Calculated properties

SrBaZr2O6 in Pmm2, orthorhombic
functional: MACE-MPA-0 (machine-learned potential)
cell volume per atom: 15.1 Å3/atom

WVO4 in Pmma, orthorhombic, spins ferromagnetic
functional: PBE
cell volume per atom: 17.5 Å3/atom

Zn2ZrTiO6 in C2/m, monoclinic
functional: PET-OMat-S (machine-learned potential)
cell volume per atom: 12.8 Å3/atom

NbCr3C4 in C2/m, monoclinic, no spin
functional: PBE
cell volume per atom: 9.2 Å3/atom

MoSeTe in P-3m1
functional: optB88-vdW
cell volume per atom: 24.5 Å3/atom

LiFeP2O7 in P21, spins alternating (001) planes
functional: PBE
cell volume per atom: 12.3 Å3/atom
experimental value: LiFeP2O7 (P21): volume 11.51 Å³/atom (diffraction)

CoPd in R-3m, rhombohedral, +2.25% uniaxial strain along [0001]
functional: PBE
cell volume per atom: 13.5 Å3/atom

Pb2ZrSnO6 in R3m, rhombohedral
functional: LDA
cell volume per atom: 13.8 Å3/atom